First-principles data

[GW (G₀W₀@LDA)] tetragonal BaTiO3 (P4mm, no. 99): calculated lowest direct band-gap energy E_dir = 3.815 eV [lab value: smallest direct gap = 3.13 eV (tetragonal, single crystal, 298 K, from k^2 extrapolation, optical absorption edge)]
[PET-OMat-S (machine-learned potential)] Nb2MoGeSi5 (Cm, no. 8): polycrystalline shear modulus in the Voigt-Reuss-Hill approximation = 124.2 GPa, Young's modulus (Voigt–Reuss–Hill average) = 298.9 GPa
[PET-OMat-S (machine-learned potential)] InGaPSb (Pm, no. 6): heat of formation = -0.16 eV atom⁻¹
[DFT-PBE] LaYTa2O8 (C2, no. 5), (001) in-plane biaxial strain of +1.5%, no out-of-plane cell relaxation: mean NN distance = 1.986 angstrom, minimum first-shell coordination distance d_min of O = 1.871 angstrom, maximum distance from O to its first-shell neighbors = 1.946 angstrom
[PBE0] BaSrTi2O6 (P4/mmm): calculated bandgap energy = 4.01 eV [lab value: Ba0.5Sr0.5TiO3 (alloy, Pm-3m): optical gap = 3.96 eV (film)]
[PET-OMat-S+D3(BJ) (machine-learned potential)] Ga8TeSe7 (P3m1, no. 156): K_0 = 31 GPa
[DFT-PBEsol] MnFeNi6 (P4/mmm, no. 123) (remark: doubtful: it includes the strain energy of another functional's geometry): heat of formation = -0.09 eV atom⁻¹
[MACE-MPA-0 (machine-learned potential)] murdochite-type Mg6MnO8: volume = 10.3 Å³/atom
[MACE-MPA-0 (machine-learned potential)] L12 PdCo3: volume = 12.2 Å³/atom
[DFT-PBE] In3AlP2As2 (R3m, no. 160), +0.75% [1-100] uniaxial strain: total energy per atom referenced to zero strain = 0.373 meV per atom, σ (uniaxial, tension positive) = 0.623 GPa
[DFT (LDA)] In4Se3S (P-6m2) (remark: doubtful: it includes the strain energy of another functional's geometry): heat of formation = -0.54 eV atom⁻¹
[DFT-PBE] Zr8CN3 (C222, no. 21), at 4 gigapascals: calculated bandgap energy = 0.00 eV
[r²SCAN+rVV10] AlB3P4 (P-6m2, no. 187): average electron effective mass = 0.31 m_0
[MACE-MPA-0 (machine-learned potential)] Pt6ZnAl (P4/mmm, no. 123): K_0 = 215 GPa
[AM05] hcp Zr, +2% [11-20] uniaxial strain: calculated bandgap energy = 0.00 eV [lab value: unstrained Zr (P63/mmc): band gap = 0 eV (a metal, no gap)]
[DFT-PBE] Sr4SiIBr3 (P-43m): volume = 44.2 Å³/atom